crystal & space group & case & theory & remark & result & experiment \\
\hline
Mg4SnGeSi2N8 & P1 & +0.75% uniaxial strain along [100] & DFT (PBE) & - & computed bandgap energy 2.64 eV & - \\
HfO$_6$SnZn$_2$ & R3, rhombohedral & - & MACE-MPA-0 (machine-learned potential) & - & lowest Γ-point phonon frequency excluding acoustic modes (imaginary reported as negative) 37.45 cm-1 & - \\
AlAsInP & R3m, rhombohedral & - & PET-OMAD-S+D3(BJ) (machine-learned potential) & - & lowest Γ-point phonon frequency excluding acoustic modes (imaginary reported as negative) 57.94 cm-1 & - \\
NaYPb2O6 & P4/mmm & - & DFT (LDA) & doubtful: it includes the strain energy of another functional's geometry & E$_f$ -1.68 eV/atom & - \\
GeN$_8$Si$_2$Sn$_3$ & Pm, monoclinic & biaxial ε$_∥$ = -1.6%, (010) plane & DFT (PBE) & - & reciprocal of the direction-averaged inverse hole effective mass 1.675 mₑ; E$_{strained}$ − E$_{unstrained}$ 7.540 meV/atom; direction-averaged in-plane stress σ$_{ip}$ (positive for tension) -5.227 GPa & - \\
Al$_3$As$_2$Ga$_5$Sb$_6$ & Pm, monoclinic & - & PET-OMat-S+D3(BJ) (machine-learned potential) & - & lowest Γ-point phonon frequency excluding acoustic modes (imaginary reported as negative) 34.57 cm-1 & - \\
HfN$_3$NbTi & P3m1, trigonal & - & DFT (PBE) & - & mean atomic volume 10.8 A^3/atom & - \\
Ag3Zn3Ge2 & Pmm2 & +1.6% biaxial strain in the (001) plane & DFT (PBE) & - & mean atomic volume 17.4 A^3/atom & - \\
ZrSiSe4 & P-4m2 & - & DFT (PBEsol) & - & mean atomic volume 22.3 A^3/atom & - \\
BrNbSb & P$\bar{6}$m2, hexagonal & +1% equibiaxial strain in (0001), other strain components zero & DFT (LDA) & - & D(E) averaged from about 0.2 eV below to about 0.2 eV above E$_F$ 0.689 states/eV per atom & - \\
Ti & I4/mmm & - & DFT (r2SCAN) & - & mean atomic volume 17.2 A^3/atom & Ti (P63/mmc): volume 17.66 Å³/atom (diffraction) \\
InVC2 & P3m1 & -1% uniaxial strain along [0001] & PET-MAD-S 1.6 (machine-learned potential) & - & mean atomic volume 13.7 A^3/atom & - \\
Si5C3Ge2 & Imm2 & +3% biaxial strain in the (001) plane & DFT (r2SCAN) & - & largest Ge–ligand distance in the first coordination shell 2.346 Å; (001) out-of-plane strain -2.269 % & - \\
wurtzite gallium phosphide & P6$_3$mc, hexagonal & - & GW (G₀W₀@PBE) & - & computed bandgap energy 1.86 eV & GaP (wurtzite, P63mc): band gap 2.13 eV (nanostructure, 4 K) \\
In$_3$O$_6$Sc & R3, rhombohedral & biaxial ε$_∥$ = +3%, (0001) plane & GLLB-SC & - & computed smallest valence-to-conduction band gap at the same k-point 3.998 eV & - \\
ilmenite-type manganese titanate & - & biaxial ε$_∥$ = -4.5%, (0001) plane & DFT (r2SCAN) & - & mean atomic volume 10.2 A^3/atom & unstrained MnTiO3 (R-3): volume 10.89 Å³/atom (diffraction) \\